YScAl2N4 (space group Pmm2) was studied in PBEsol, where its a equals 3.058 angstrom, its lattice constant b equals 4.542 angstrom, its lattice parameter c equals 6.141 angstrom, its mass density equals 4.747 g cm⁻³ and its mean nearest-neighbour distance equals 2.099 angstrom.
Co2Mn2N (space group P4/mmm) ((110) plane strained biaxially by +2%) was studied in PBEsol, where its calculated E_g equals 0.0 eV.
realgar (arsenic(II) sulfide) (+3.6% [010]/[001] shear strain) was studied in rev-vdW-DF2, where its hole eff. mass (directional harmonic avg.) equals 1.190 m_0, its strain energy per atom equals 1.437 meV/atom and its shear stress τ equals 0.516 GPa.
Within r2SCAN, AlSc2N3 (space group C2/m) (remark: doubtful) is found to have an electron effective mass m* of 0.33 m_0.
MnCoPtNi (space group Pmmm) (-1.5% biaxial strain in the (001) plane) was studied in SevenNet-0 (machine-learned potential), where its V/N equals 12 Å³ per atom.
Within LDA, MoTiN2 (space group P-3m1) (using the ZrMoN2 cell parameters) (remark: doubtful) is found to have a D(E) averaged from about 0.2 eV below to about 0.2 eV above E_F of 0.312 states/eV per atom.
Within SevenNet-0 (machine-learned potential), ZnPb2Te3 (space group P-3m1) (remark: without LO-TO splitting) is found to have a maximum zone-center phonon frequency (no LO-TO splitting) of 121 cm^-1.
Measurements on CdS (F-43m) find a volume of 24.81 Å³/atom (diffraction). Within vdW-DF2, cadmium(II) sulfide (CdS) (space group Cmcm) is found to have a V/N of 25 Å³ per atom.
rhombohedral Al4C3 (space group R-3m) (+1.2% uniaxial strain along [1-100]) was studied in MACE-MPA-0 (machine-learned potential), where its strain energy per atom equals 1.083 meV/atom and its uniaxial tensile stress (negative in compression) equals 2.472 GPa.
ordered Cd0.5Zn0.5Te (space group P-4m2) was studied in r2SCAN, where its V/N equals 32 Å³ per atom.
Within PBE, CoFe (space group Pm-3m) (using the BeCo cell parameters) is found to have a D(E) averaged from about 0.2 eV below to about 0.2 eV above E_F of 1.036 states/eV per atom, a mean Fermi velocity ⟨v_F⟩ of 3.280 10⁵ m/s, a spin polarization near the Fermi level of -35.26 %, a VRH shear modulus G of 156.3 GPa, a Young's modulus (Voigt–Reuss–Hill average) of 426.5 GPa and a single-crystal elastic constant C11 of 613.1 GPa.
Within Stillinger-Weber (force field), Zn6SeTe5 (space group P3m1) (+1% uniaxial strain along [1-100]) is found to have a V/N of 27 Å³ per atom.